Calculated properties

PtCs<sub>2</sub>ICl<sub>3</sub> (Amm2) was studied in r2SCAN+rVV10, where its calculated band gap equals 1.9 eV.

C<sub>8</sub>H<sub>18</sub>Cu<sub>3</sub>N<sub>12</sub>O<sub>6</sub>S<sub>2</sub> (P-1) was studied in HSE06, where its calculated band gap equals 2.9 eV.

Within HSE06, IrLaBr (P-3m1) is found to have a calculated band gap of 0.0 eV.

Sc4Sb3 (I-43d) was studied in r2SCAN, where its calculated band gap equals 0.0 eV.

CsSi (I4<sub>1</sub>/acd) was studied in HSE06, where its calculated band gap equals 1.8 eV.

Within r2SCAN, AlTi<sub>3</sub>C (Cmcm) is found to have a calculated band gap of 0.0 eV.

AgTaO<sub>5</sub>Se (Pbcm) was studied in HSE06, where its calculated band gap equals 3.6 eV.

Within HSE06, HfCl4 (C2/c) is found to have a calculated band gap of 5.1 eV.

Within HSE06, NbCs<sub>2</sub>Br<sub>6</sub> (Fm-3m) is found to have a calculated band gap of 1.4 eV.

Within HSE06, Ag<sub>2</sub>SO<sub>3</sub> (P2<sub>1</sub>/c) is found to have a calculated band gap of 3.5 eV. Experiment gives Ag2SO3 (P21/c) an optical gap of 3.31 eV (powder, UV-vis diffuse reflectance).

ZnPd<sub>5</sub>Ti<sub>4</sub> (P4/mmm) was studied in r2SCAN, where its calculated band gap equals 0.0 eV.

BaSiN<sub>2</sub> (Cmce) was studied in HSE06, where its calculated band gap equals 4.1 eV. In experiments on BaSiN2 (Cmce), the optical gap is 4.1 eV (roughly, at an unstated temperature).

Within HSE06, SnFe<sub>2</sub>Br<sub>6</sub>Cl<sub>2</sub> (P-3) is found to have a calculated band gap of 2.1 eV.

Al<sub>6</sub>V<sub>2</sub>Hf<sub>3</sub> (Pmmn) was studied in r2SCAN, where its calculated band gap equals 0.0 eV.

Within HSE06, Tl4TeSe5 (I4/m) is found to have a calculated band gap of 0.0 eV.

Within GW (G0W0@r2SCAN), SrSi<sub>6</sub>N<sub>8</sub> (Imm2) is found to have a calculated band gap of 5.2 eV. As measured, it has a band gap of 3.6 eV (powder, diffuse reflectance edge).

Within HSE06, MnFeP<sub>2</sub>O<sub>8</sub> (P2<sub>1</sub>/m) is found to have a calculated band gap of 2.7 eV.

In<sub>3</sub>CuY (I4mm) was studied in r2SCAN, where its calculated band gap equals 0.0 eV.

GaZr<sub>3</sub>P (Cmcm) was studied in r2SCAN, where its calculated band gap equals 0.0 eV.

Within GW (G0W0@r2SCAN), KIn5S8 (C2/m) is found to have a calculated band gap of 2.5 eV.

Within r2SCAN, Al<sub>4</sub>Ir<sub>5</sub>Co (P4/mmm) is found to have a calculated band gap of 0.0 eV.

CuHg(SeO3)2 (P21/c) was studied in r2SCAN, where its calculated band gap equals 1.7 eV.

Within r2SCAN, AlHf<sub>4</sub>C<sub>2</sub>S (P-6m2) is found to have a calculated band gap of 0.0 eV.

Mo<sub>4</sub>WCu<sub>5</sub>Sr<sub>10</sub>O<sub>30</sub> (C2/m) was studied in r2SCAN, where its calculated band gap equals 1.1 eV.

Within HSE06, Sn<sub>2</sub>Cu<sub>2</sub>ScLa (P-3m1) is found to have a calculated band gap of 0.0 eV.

Within HSE06, CrMgAc<sub>2</sub>O<sub>6</sub> (P2<sub>1</sub>/c) is found to have a calculated band gap of 2.5 eV.

Within r2SCAN, La2Co2Ni15 (R-3m) is found to have a calculated band gap of 0.0 eV.

C<sub>5</sub>HBrClN<sub>3</sub>S (P2<sub>1</sub>/c) was studied in r2SCAN+rVV10, where its calculated band gap equals 2.1 eV.

Within r2SCAN+rVV10, C<sub>10</sub>H<sub>10</sub>N<sub>4</sub>S (P-1) is found to have a calculated band gap of 2.4 eV.

Within HSE06, AmLa<sub>3</sub>Li<sub>2</sub>Sb<sub>2</sub>O<sub>12</sub> (P1) is found to have a calculated band gap of 3.4 eV.

RbZnIBr2 (P21/m) was studied in HSE06, where its calculated band gap equals 4.7 eV.

RbSbC<sub>2</sub>O<sub>6</sub> (C2/c) was studied in HSE06, where its calculated band gap equals 5.8 eV.